We ran HSE on diaspore (AlO(OH)) (Pnma) and found that its calculated smallest valence-to-conduction band separation at the same k-point is 7.67 eV.
When orthorhombic EuZnGeS4 (Fddd) is calculated with HSE, the calculated smallest valence-to-conduction band separation at the same k-point is 1.26 eV. Experimentally, EuZnGeS4 (orthorhombic, Fdd2) has a band gap of 2.26 eV (single crystal).
We ran HSE06+D3 on monoclinic K3Cr2P3S12 (P21/c) (remark: it relaxed far from the starting structure) and found that its calculated smallest valence-to-conduction band separation at the same k-point is 3.12 eV.
We ran CAM-B3LYP on chalcopyrite CuAlS2 (I-42d) (on the r2SCAN structure) and found that its calculated smallest valence-to-conduction band separation at the same k-point is 6.11 eV. In experiments on CuAlS2 (I-42d), the band gap is 3.49 eV (chalcopyrite, direct).
We ran an optimally tuned hybrid with spin-orbit coupling on huanzalaite (magnesium tungsten oxide) (geometry optimized with r2SCAN) and found that its calculated smallest valence-to-conduction band separation at the same k-point is 5.60 eV. Experimentally, it has a band gap of 4.95 eV (77 K, excitation threshold of thermally stimulated luminescence).
We ran GGA-PBEsol on La3CuO2S3 (Pnma) and found that its calculated smallest valence-to-conduction band separation at the same k-point is 0.88 eV.
We ran G0W0@r2SCAN on rock-salt yttrium mononitride (Fm-3m) (geometry optimized with r2SCAN) and found that its calculated smallest valence-to-conduction band separation at the same k-point is 1.57 eV. Experiment gives it a smallest direct gap of 1.45 eV (powder, optical absorption edge).
We ran SCAN on monoclinic CuCd(SeO3)2 (P21/c) and found that its calculated smallest valence-to-conduction band separation at the same k-point is 2.06 eV.
When YCd4O(BO3)3 (Cm) (on the r2SCAN structure) is calculated with B3LYP, the calculated smallest valence-to-conduction band separation at the same k-point is 4.24 eV.
When monoclinic MoF5 (molybdenum(V) fluoride) (C2/m) is calculated with HSE06+D3 (remark: D3 may have made this false), the calculated smallest valence-to-conduction band separation at the same k-point is 2.48 eV.
We ran HSE on Tl6SI4 (P4/mnc) and found that its calculated smallest valence-to-conduction band separation at the same k-point is 2.34 eV. In experiments on Tl6SI4 (P4/mnc), the band gap is 2.04 eV.
We ran LC-ωPBE on filled skutterudite CeFe4P12 (Im-3) (on the r2SCAN structure) and found that its calculated smallest valence-to-conduction band separation at the same k-point is 5.80 eV. Experimentally, it has an optical gap of 0.23 eV (filled skutterudite, optical).
We ran LC-ωPBE on monoclinic Ba2CuTeO6 (C2/m) (geometry optimized with r2SCAN) and found that its calculated smallest valence-to-conduction band separation at the same k-point is 8.74 eV.
When cubic double perovskite barium magnesium tungstate is calculated with r2SCANh, the calculated smallest valence-to-conduction band separation at the same k-point is 4.23 eV.
When spinel ZFO (Fd-3m) (DFT+U geometry obtained with the r2SCAN functional) is calculated with G0W0@r2SCAN+U, the calculated smallest valence-to-conduction band separation at the same k-point is 3.14 eV. As measured, it has a smallest direct gap of 2.3 eV (spinel, optical).
We ran PBE0 on cubic vanadium(II) oxide (DFT+U geometry obtained with the r2SCAN functional) and found that its calculated smallest valence-to-conduction band separation at the same k-point is 4.40 eV.
We ran r2SCAN+D4 on cubic lanthanum(III) oxide and found that its calculated smallest valence-to-conduction band separation at the same k-point is 4.06 eV. In the lab, La2O3 (C-form, Ia-3) shows an optical gap of 5.6 eV (film, onset of strong absorption, UV absorption edge).
When tetragonal Gd2CuO4 (gadolinium copper oxide) (I4/mmm) is calculated with PBE0, the calculated smallest valence-to-conduction band separation at the same k-point is 3.82 eV.
We ran evGW0 on weissbergite (thallium antimony disulfide) (P-1) (structure from r2SCAN with the rVV10 vdW correction) and found that its calculated smallest valence-to-conduction band separation at the same k-point is 2.27 eV. In the lab, it shows a smallest direct gap of 1.69 eV (300 K, reflectivity).
When chalcopyrite AgInS2 (I-42d) (on the r2SCAN structure) is calculated with DD-RSH-CAM with spin-orbit coupling, the calculated smallest valence-to-conduction band separation at the same k-point is 1.94 eV. In the lab, it shows a band gap of 1.86 eV (300 K, polarized electroreflectance).
We ran revPBE on LaCuOS (P4/nmm) and found that its calculated smallest valence-to-conduction band separation at the same k-point is 1.70 eV. As measured, it has a band gap of 3.14 eV (tetragonal, direct).
We ran r²SCAN on wurtzite beryllia (P63mc) and found that its calculated smallest valence-to-conduction band separation at the same k-point is 8.55 eV. Measurements on BeO (P63mc) find a band gap of 10.6 eV.
We ran r²SCAN on orthorhombic BaSm2ZnO5 (barium samarium zinc oxide) (Pnma) (remark: 4f levels left out) and found that its calculated smallest valence-to-conduction band separation at the same k-point is 3.53 eV.
When orthorhombic Pb2(VO)3(SeO3)5 (Pnma) is calculated with BLYP (remark: it relaxed far from the starting structure), the calculated smallest valence-to-conduction band separation at the same k-point is 1.27 eV.